rhombohedral Mn₂Mg₃N₄ (space group R3̄m); r²SCAN (remark: the magnetic order is undecided); maximum magnetic moment on an individual atom: 2.58 μ_B; saturation magnetisation μ_0M_s: 0.73 T; Fermi-level spin polarization magnitude: 71 %; energetic preference for ferromagnetism over the lowest-lying alternative ordering: 0.0 meV per magnetic atom
orthorhombic OsSb₂O₇ (space group Pnna); r²SCAN+rVV10; maximum magnetic moment on an individual atom: 0.77 μ_B; saturation magnetisation μ_0M_s: 0.00 T; Fermi-level spin polarization magnitude: 0.00 %; energetic preference for ferromagnetism over the lowest-lying alternative ordering: -90 meV per magnetic atom
tetragonal Fe₄CdSr₃O₁₂ (space group I4/mmm); r²SCAN (remark: the magnetic order is undecided); maximum magnetic moment on an individual atom: 3.15 μ_B; saturation magnetisation μ_0M_s: 0.00 T; Fermi-level spin polarization magnitude: 0.00 %; energetic preference for ferromagnetism over the lowest-lying alternative ordering: -1.9 meV per magnetic atom
rhombohedral Al₃Mn₅Li₂ (space group R3̄m); r²SCAN (remark: the magnetic order is undecided); maximum magnetic moment on an individual atom: 3.93 μ_B; saturation magnetisation μ_0M_s: 0.21 T; Fermi-level spin polarization magnitude: 31 %; energetic preference for ferromagnetism over the lowest-lying alternative ordering: -47 meV per magnetic atom
cubic MnNaSe₂ (space group Fd3̄m); r²SCAN; maximum magnetic moment on an individual atom: 4.05 μ_B; saturation magnetisation μ_0M_s: 0.55 T; Fermi-level spin polarization magnitude: 100 %; energetic preference for ferromagnetism over the lowest-lying alternative ordering: 8 meV per magnetic atom
tetragonal TiMn₂Si (space group P4/mmm); r²SCAN; maximum magnetic moment on an individual atom: 2.14 μ_B; saturation magnetisation μ_0M_s: 0.73 T; Fermi-level spin polarization magnitude: 46 %
rhombohedral W₂Cr₂InO₃F₉ (space group R32); r²SCANh; maximum magnetic moment on an individual atom: 2.35 μ_B; saturation magnetisation μ_0M_s: 0.00 T; energetic preference for ferromagnetism over the lowest-lying alternative ordering: -43 meV per magnetic atom
trigonal Ru₃Mn₂Zr (space group P3̄m1); r²SCAN; maximum magnetic moment on an individual atom: 3.67 μ_B; saturation magnetisation μ_0M_s: 0.00 T; Fermi-level spin polarization magnitude: 0.00 %; energetic preference for ferromagnetism over the lowest-lying alternative ordering: -104 meV per magnetic atom
tetragonal SnHfCo₂O₆ (space group I4₁22); r²SCAN+U+rVV10; maximum magnetic moment on an individual atom: 2.59 μ_B; saturation magnetisation μ_0M_s: 0.30 T; energetic preference for ferromagnetism over the lowest-lying alternative ordering: -18 meV per magnetic atom
orthorhombic Sn₂NiO₅ (space group Cmcm); r²SCAN+U+rVV10; maximum magnetic moment on an individual atom: 1.68 μ_B; saturation magnetisation μ_0M_s: 0.00 T; energetic preference for ferromagnetism over the lowest-lying alternative ordering: -6 meV per magnetic atom
orthorhombic IrBa₂O₅ (space group Pnma); r²SCAN; maximum magnetic moment on an individual atom: 1.02 μ_B; saturation magnetisation μ_0M_s: 0.00 T; energetic preference for ferromagnetism over the lowest-lying alternative ordering: -61 meV per magnetic atom
trigonal Ta₄Mn₃Ba₈O₂₄ (space group P3̄m1); r²SCAN+U; maximum magnetic moment on an individual atom: 2.70 μ_B; saturation magnetisation μ_0M_s: 0.00 T; energetic preference for ferromagnetism over the lowest-lying alternative ordering: -3 meV per magnetic atom
orthorhombic GaFeB (space group Pmmm); r²SCAN (remark: the magnetic order is undecided); maximum magnetic moment on an individual atom: 2.73 μ_B; saturation magnetisation μ_0M_s: 0.21 T; Fermi-level spin polarization magnitude: 17 %; energetic preference for ferromagnetism over the lowest-lying alternative ordering: -2 meV per magnetic atom
cubic Pd₇Mn (space group Fm3̄m); r²SCAN; maximum magnetic moment on an individual atom: 4.27 μ_B; saturation magnetisation μ_0M_s: 0.63 T; Fermi-level spin polarization magnitude: 56 %
La3Co8Tl2 (space group P-3m1); r²SCAN (remark: the magnetic order is undecided); maximum magnetic moment on an individual atom: 1.74 μ_B; saturation magnetisation μ_0M_s: 0.51 T; Fermi-level spin polarization magnitude: 68 %; energetic preference for ferromagnetism over the lowest-lying alternative ordering: 1 meV per magnetic atom
hexagonal Rh₂FeCuO₅ (space group P6̄m2); r²SCAN+U (remark: the magnetic order is undecided); maximum magnetic moment on an individual atom: 3.73 μ_B; saturation magnetisation μ_0M_s: 0.19 T
triclinic NiTl₂GeO₄ (space group P1̄); r²SCAN+U; maximum magnetic moment on an individual atom: 1.66 μ_B; saturation magnetisation μ_0M_s: 0.00 T; energetic preference for ferromagnetism over the lowest-lying alternative ordering: -3.5 meV per magnetic atom
Ni2Mo3O8 (space group P63mc); r²SCAN; maximum magnetic moment on an individual atom: 1.64 μ_B; saturation magnetisation μ_0M_s: 0.33 T; energetic preference for ferromagnetism over the lowest-lying alternative ordering: 2 meV per magnetic atom; vs experimental value: ordered moment 1.47 μB (hexagonal, polar honeycomb M2Mo3O8 type, single crystal, for Ni, 2 K, single-crystal neutron diffraction)
Mo3Fe2 (space group P4/m); r²SCAN; maximum magnetic moment on an individual atom: 2.36 μ_B; saturation magnetisation μ_0M_s: 0.00 T; Fermi-level spin polarization magnitude: 0.00 %; energetic preference for ferromagnetism over the lowest-lying alternative ordering: -113 meV per magnetic atom
rhombohedral HfPdBi₂O₆ (space group R3̄m); r²SCAN+rVV10 (remark: the magnetic order is undecided); maximum magnetic moment on an individual atom: 0.45 μ_B; saturation magnetisation μ_0M_s: 0.00 T; Fermi-level spin polarization magnitude: 0.00 %; energetic preference for ferromagnetism over the lowest-lying alternative ordering: -1 meV per magnetic atom
Cu5O4F (space group Cmmm); r²SCAN (remark: the magnetic order is undecided); maximum magnetic moment on an individual atom: 0.62 μ_B; saturation magnetisation μ_0M_s: 0.19 T; Fermi-level spin polarization magnitude: 9 %; energetic preference for ferromagnetism over the lowest-lying alternative ordering: -47 meV per magnetic atom
orthorhombic Ir₂Co₃Fe₃ (space group Amm2); r²SCAN; maximum magnetic moment on an individual atom: 3.18 μ_B; saturation magnetisation μ_0M_s: 1.93 T; Fermi-level spin polarization magnitude: 41 %; energetic preference for ferromagnetism over the lowest-lying alternative ordering: 164 meV per magnetic atom
orthorhombic CoCs₂O₃ (space group Cmce); r²SCAN; maximum magnetic moment on an individual atom: 2.75 μ_B; saturation magnetisation μ_0M_s: 0.00 T; energetic preference for ferromagnetism over the lowest-lying alternative ordering: -301 meV per magnetic atom
BaMnNi3ZnGaGeAs (space group P4/nmm); r²SCAN (remark: the magnetic order is undecided); maximum magnetic moment on an individual atom: 3.55 μ_B; saturation magnetisation μ_0M_s: 0.34 T; Fermi-level spin polarization magnitude: 46 %; energetic preference for ferromagnetism over the lowest-lying alternative ordering: 1 meV per magnetic atom